DFT-PBE predicts that KLaZr2O6 [P4/mmm] has an elastic constant C33 of 321.2 GPa, an elastic constant C44 of 68.22 GPa, a Poisson's ratio (Hill average) of 0.273, a longitudinal speed of sound in a polycrystal of 7.100 km/s, a transverse speed of sound in a polycrystal of 3.967 km/s and an elastic Debye temperature of 541.0 K. DFT-PBE gives Pb2SSe [P21/m] (+2.4% uniaxial strain along [001]) a lattice constant a of 10.54 Å, a lattice constant b of 4.289 Å, a lattice constant c of 10.84 Å, a density of 7.579 g/cm³, a mean distance to the nearest neighbour of 3.034 Å and a shortest distance from Pb to its first shell of neighbours of 2.999 Å. DFT-PBE predicts that an atomically thin sheet of NbSe2 has a density of states within about 0.2 eV of the Fermi level of 0.701 states/eV per atom. DFT-PBE predicts that CsGeBrI2 [Cm] has a transverse speed of sound in a polycrystal of 0.992 km/s and an elastic Debye temperature of 92.30 K. DFT-PBE gives Si15C [Amm2] a calculated band gap of 0.00 eV. Vashishta (force field) gives beta-quartz SiO2 (+0.8% (0001) biaxial strain) an energy relative to the unstrained cell of 0.436 meV/atom and a mean in-plane stress, positive in tension of 0.621 GPa. DFT-r2SCAN gives Sc5InN6 [P2/m] (-2% axial strain in the [010] direction) a calculated smallest direct gap of 0.821 eV. DFT-PBE gives 2H-GaP (-0.75% (0001) biaxial strain) a lattice constant a of 3.851 Å, a lattice constant c of 6.410 Å, a density of 4.062 g/cm³, a mean distance to the nearest neighbour of 2.368 Å, a shortest distance from Ga to its first shell of neighbours of 2.368 Å and a longest distance from Ga to its first shell of neighbours of 2.389 Å. Measurements on GaP (P63mc) find a = 3.839, c = 6.34 Å (nanostructure, powder X-ray diffraction). Measurements on unstrained GaP (F-43m) find a density of 4.13 g/cm³ (theoretical density).